DFT results

CS₁₄ (space group R-3m) (P = 4.5 GPa) was studied in PBEsol+D3(BJ), where its atomic volume equals 19.0 A^3/atom. As measured, CS14 (R-3m) at ambient pressure has a volume of 25.30 Å³/atom (diffraction).
ordered ZnGeAs₀.₅PSb₀.₅ (space group P1) was studied in DFT (r2SCAN), where its atomic volume equals 22.5 A^3/atom.
In₂ScSe₄ (space group Imma) was studied in DFT (r2SCAN), where its atomic volume equals 27.0 A^3/atom.
Al₂WTi₂ (space group C2/m) (P = 10 GPa) was studied in PET-OMat-S (machine-learned potential), where its atomic volume equals 15.1 A^3/atom.
Within OFR2, W₂Zr₃ (space group I4/mmm) is found to have an atomic volume of 19.4 A^3/atom.
Within r2SCAN+D3(BJ), C₆H₇ClO₃ (space group P1) is found to have an atomic volume of 9.2 A^3/atom.
Within PET-MAD-S 1.6 (machine-learned potential), ordered Sr₂Zn₀.₅Cd₀.₅ (space group P4/nmm) is found to have an atomic volume of 39.1 A^3/atom.
Cu₃Co₂Zr₃ (space group P-62m) (under uniaxial strain of -2.25% in the [0001] direction) was studied in PET-MAD-S 1.6 (machine-learned potential), where its atomic volume equals 15.4 A^3/atom.
Ba3V2O8 (space group R-3m) (-2% biaxial strain in the (0001) plane) was studied in DFT-PBEsol, where its atomic volume equals 15.1 A^3/atom. When unstrained Ba3V2O8 (R-3m) is measured, the volume is 15.70 Å³/atom (diffraction).
ordered Mg₀.₂₅Hg₀.₅Zn₀.₂₅Te (space group Pmm2) (under uniaxial strain of -3% in the [001] direction) was studied in optB88-vdW, where its atomic volume equals 34.2 A^3/atom.
C15 PuNi2 (space group Fd-3m) was studied in DFT (r2SCAN), where its atomic volume equals 14.8 A^3/atom. When it is measured, the volume is 15.29 Å³/atom (diffraction).
InAl3P3Sb (space group Pmm2) (-1% uniaxial strain along [001]) was studied in rSCAN, where its atomic volume equals 23.6 A^3/atom.
ZnHg3P8 (space group C2/m) (-0.75% biaxial strain in the (100) plane) was studied in rVV10, where its atomic volume equals 21.7 A^3/atom.
Ge7C (space group P-43m) (+0.8% biaxial strain in the (111) plane) was studied in CHGNet 0.3.0 (machine-learned potential), where its atomic volume equals 20.3 A^3/atom.
C₂MgN₂Se₂ (space group P2₁/c) was studied in HSE06+D3(BJ), where its atomic volume equals 18.7 A^3/atom.
MoTa₂Ti (space group P4/mmm) was studied in DFT-PBEsol, where its atomic volume equals 16.7 A^3/atom.
Within DFT (r2SCAN), AuIrBa₂ (space group R3m) ((0001) in-plane biaxial strain of +2.4%) is found to have an atomic volume of 40.2 A^3/atom.
HfGeO4 (space group I41/a) was studied in PET-OMAD-S (machine-learned potential), where its atomic volume equals 10.2 A^3/atom. Experimentally, it has a volume of 10.34 Å³/atom (diffraction).
Within DFT (r2SCAN), B₅PAs₃Sb (space group R3m) ((0001) in-plane biaxial strain of -0.5%) is found to have an atomic volume of 14.0 A^3/atom.
Within hybrid DFT (HSE06), Al₂BiLaO₆ (space group P-3m1) is found to have an atomic volume of 13.1 A^3/atom.
Within r2SCAN+rVV10, CBr₂Te₄ (space group Pna2₁) is found to have an atomic volume of 32.3 A^3/atom.
Within DFT (r2SCAN), AlIrNbLi (space group P-42m) ((100) in-plane biaxial strain of -0.8%) is found to have an atomic volume of 14.6 A^3/atom.
PbGeP₂ (space group I-42d) was studied in LAK, where its atomic volume equals 25.8 A^3/atom.
Within r2SCAN+rVV10, C₁₂H₈AgN₅O₃ (space group C2) is found to have an atomic volume of 10.5 A^3/atom. Measurements on C12H8AgN5O3 (C2) find a volume of 11.46 Å³/atom (293 K, diffraction).